MACE-MPA-0 (machine-learned potential) gives intermetallic Ag$_{4}$Al (R$\bar{3}$m) an average volume per atom of 17.5 Å3/atom.
PET-OMat-S (machine-learned potential) predicts that PrPtPdAl (P63mc) has an average volume per atom of 20.6 Å3/atom.
WC gives CsCl-type NiTi (P = 16 GPa) an average volume per atom of 12.2 Å3/atom. In experiments on NiTi (P21/m) at ambient pressure, the volume is 13.70 Å³/atom (diffraction).
Stillinger-Weber (force field) gives Hg5Se4Te (P3m1) (-1.5% uniaxial strain along [0001]) an average volume per atom of 29.0 Å3/atom.
LDA gives Pb5SnS6 (C2/m) an average volume per atom of 24.7 Å3/atom.
GGA-PBEsol predicts that Mg$_{2}$LaTaO$_{6}$ (magnesium lanthanum tantalum oxide) (R$\bar{3}$) (P = 7.5 GPa) has an average volume per atom of 12.2 Å3/atom.
GGA-PBEsol predicts that LiLuPtGe (lithium lutetium platinum germanide) (F$\bar{4}$3m) has an average volume per atom of 16.2 Å3/atom.
r2SCAN+D3(BJ) predicts that HfSn$_{4}$Se$_{10}$ (hafnium tin selenide) (P$\bar{3}$m1) (-1% equibiaxial strain in (0001)) has an average volume per atom of 25.7 Å3/atom.
r²SCAN gives Sc$_{4}$ZrN$_{5}$ (scandium zirconium nitride) (I4/m) an average volume per atom of 11.5 Å3/atom.
OFR2 predicts that intermetallic ZrAl$_{6}$ (Fm$\bar{3}$m) has an average volume per atom of 18.4 Å3/atom.
GGA-PBEsol gives ordered Hg$_{0.75}$Mg$_{0.25}$S$_{0.25}$Te$_{0.75}$ (R3m) an average volume per atom of 31.9 Å3/atom.
r²SCAN gives TiHf$_{2}$VO$_{8}$ (titanium hafnium vanadium oxide) (C222) (-2% equibiaxial strain in (100)) an average volume per atom of 12.4 Å3/atom.
PET-OMAD-S (machine-learned potential) gives Ta3W3Ti2 (Immm) (at 4 GPa) an average volume per atom of 16.1 Å3/atom.
PBEsol+D3 predicts that CsClF6 (R-3) has an average volume per atom of 16.6 Å3/atom.
GGA-PBEsol gives K$_{2}$NiH$_{4}$ (potassium nickel hydride) (I4/mmm) an average volume per atom of 16.8 Å3/atom.
r²SCAN predicts that BaLi4Sb2 (R-3m) has an average volume per atom of 24.8 Å3/atom.